{"compound": "GeAsSe", "system": "Te dopant on an As site in a sheet, 1 in 12", "method": "DFT (LDA)", "remark": "doubtful", "E_vac − E_F [eV]": 4.11}
{"compound": "Ga4BP5", "space_group": "No. 119", "system": "Ge dopant on a P site (site 2 of 3), 1 in 25", "method": "DFT-HSE06", "theoretical largest gap near E_F [eV]": 1.081, "theoretical energy gap between occupied and unoccupied states [eV]": 0.000}
{"compound": "hexagonal VB2", "system": "Cl dopant on a B site, 1 in 16", "method": "DFT-r2SCAN", "mean density of states in a window of roughly ±0.4 eV centred on E_F [states/eV per atom]": 0.431}
{"compound": "IrCdRbCl6", "space_group": "No. 5", "method": "DFT-PBEsol", "volume [Å³/atom]": 29.2}
{"compound": "Rh8ZrSb2 (001) surface", "space_group": "No. 71", "system": "6.1 Å film", "method": "SG4", "remark": "doubtful: it includes the strain energy of another functional's geometry", "γ_surf [J/m^2]": 2.05}
{"compound": "FeTlS2", "space_group": "No. 12", "method": "DFT (LDA)", "remark": "not the ground state; doubtful: the cells may be in different spin or electronic states, so their differences needn't come from the stated change", "mean density of states in a window of roughly ±0.4 eV centred on E_F [states/eV per atom]": 0.669}
{"compound": "Ta2NbTi5C6", "space_group": "No. 38", "method": "MS0", "theoretical band-gap energy [eV]": 0.00}
{"compound": "NiHfP (010) surface", "space_group": "No. 62", "system": "7.3 Å film", "method": "DFT-HSE06", "theoretical band-gap energy [eV]": 0.00}
{"compound": "AuPt5V4", "space_group": "No. 123", "method": "WC", "remark": "doubtful: it includes the strain energy of another functional's geometry", "E_form [eV per atom]": -0.49}
{"compound": "TaPt8", "space_group": "I4/mmm", "system": "(001) surface, 3.9 Å film", "method": "DFT-HSE06", "remark": "doubtful: it includes the strain energy of another functional's geometry", "γ_surf [J/m^2]": 2.21}
{"compound": "Y3PbC", "space_group": "Pm-3m", "method": "DFT-r2SCAN", "a-axis length [Å]": 4.908, "density [g/cc]": 6.827, "mean nearest-neighbour (NN) spacing [Å]": 2.657, "mean bond length at the Pb site for 12-fold coordination [Å]": 3.470}
{"compound": "Cs2TeCl4Br2 (100) surface", "space_group": "No. 139", "system": "7.5 Å film", "method": "DFT-PBEsol", "electron affinity χ [eV]": 3.83}
{"compound": "AlVZnO4", "space_group": "No. 74", "system": "neutral vanadium-on-Al antisite defect, 28-atom cell", "method": "DFT (LDA)", "mean density of states in a window of roughly ±0.4 eV centred on E_F [states/eV per atom]": 0.412, "spin polarisation of the electronic states near the Fermi level [%]": 91.53, "net spin magnetic moment per cell [μB]": 10, "largest atomic spin magnetic moment [μB]": 1.784}
{"compound": "Nb2N3", "space_group": "Pnma", "measured": "a = 8.206, b = 2.984, c = 8.133 Å (powder X-ray diffraction, on the paper's own axes)", "method": "DFT-r2SCAN", "density [g/cc]": 7.571, "mean nearest-neighbour (NN) spacing [Å]": 2.116, "a-axis length [Å]": 8.230, "b [Å]": 2.989, "unit-cell edge length c [Å]": 8.126, "mean bond length at the Nb site for 7-fold coordination [Å]": 2.175}
{"compound": "ZrHfO", "space_group": "No. 156", "method": "MACE-MPA-0 (machine-learned potential)", "volume [Å³/atom]": 15.8}
{"compound": "InN", "space_group": "I4/mmm", "system": "neutral N vacancy, under -2.4% of biaxial strain in the (001) plane, 32-atom cell, In-rich", "method": "DFT (LDA)", "remark": "doubtful: it includes the strain energy of another functional's geometry", "ΔE_f [eV]": 1.77}